PBEsol predicts that monoclinic AlGa2P3 in #8 has a calculated smallest direct gap of 1.477 eV.
HSE06@PBE predicts that InGa7P8 in P3m1 (+3% biaxial strain in the (0001) plane, other dimensions held) has a calculated smallest direct gap of 1.401 eV.
r2SCAN+rVV10 gives orthorhombic As2B3GaN2 in #44 a calculated smallest direct gap of 1.327 eV.
HSEsol gives Ba2AlSbO6 in P4/mmm a calculated smallest direct gap of 2.268 eV.
GW (G0W0@PBE) gives orthorhombic hafnium silicate in #65 a calculated smallest direct gap of 3.673 eV.
PBEsol gives orthorhombic AlGaInSb3 in #44 a calculated smallest direct gap of 0.186 eV.
HSE06@PBE predicts that pyrochlore cadmium pyroantimonate ((001)-plane biaxial strain: -1%) has a calculated smallest direct gap of 2.053 eV.
HSE06@PBE gives monoclinic zirconia in #14 (+1% [001] uniaxial strain) a calculated smallest direct gap of 5.625 eV. In the lab, unstrained ZrO2 (monoclinic, P21/c) shows a smallest direct gap of 5.3 eV (electron energy loss spectroscopy).
HSE06@PBE gives cubic CsORb in #216 ((001)-plane biaxial strain: -1.5%) a calculated smallest direct gap of 3.685 eV.
revPBE+U predicts that tetragonal LaNaO12Sr2Ti4 in #111 ((001)-plane biaxial strain: +0.8%) has a calculated smallest direct gap of 2.261 eV.
HSE06@PBE gives cubic CdGa4MgO8 in #216 ((001)-plane biaxial strain: +1%) a calculated smallest direct gap of 3.538 eV.
PBEsol gives orthorhombic Hf3O8Zr in #25 (-1% [001] uniaxial strain) a calculated smallest direct gap of 4.332 eV.
revTPSS gives tetragonal GeSi9 in #119 a calculated smallest direct gap of 0.478 eV.
AM05 predicts that cubic IO4Rb in #216 (P = 3 GPa) has a calculated smallest direct gap of 1.597 eV.
PBE gives rhombohedral AlGaS3 in #155 a calculated smallest direct gap of 1.521 eV.
PBEsol+D3(BJ) gives monoclinic CGeRb4S2Si2 in #8 (+1.6% [100] uniaxial strain) a calculated smallest direct gap of 1.199 eV.
PBE0@PBE predicts that trigonal S5SeSn3 in #156 has a calculated smallest direct gap of 2.661 eV.
PBE gives InScAl2N4 in P-42m (on the lattice of InGaAl2N4) a calculated smallest direct gap of 2.841 eV.
PBEsol gives half-Heusler BiNiSc in #216 a calculated smallest direct gap of 1.037 eV.
GFN1-xTB (tight binding) gives 2H-germanium carbide a calculated smallest direct gap of 2.983 eV.
r²SCAN predicts that wolframite-type scandium niobate has a calculated smallest direct gap of 4.103 eV. In experiments on ScNbO4 (P2/c), the band gap is 4.8 eV (monoclinic wolframite-type, powder, UV-vis diffuse reflectance).
HSE06 predicts that Ca2SrZr3O9 in P4/mmm has a calculated smallest direct gap of 5.288 eV.
HSE06@PBE predicts that hexagonal AlBiO3 in #194 (in the YAlO3 lattice) has a calculated smallest direct gap of 2.750 eV.
PBE0@PBE predicts that cristobalite-type aluminum phosphate in #82 (in the AlAsO4 lattice) has a calculated smallest direct gap of 8.146 eV.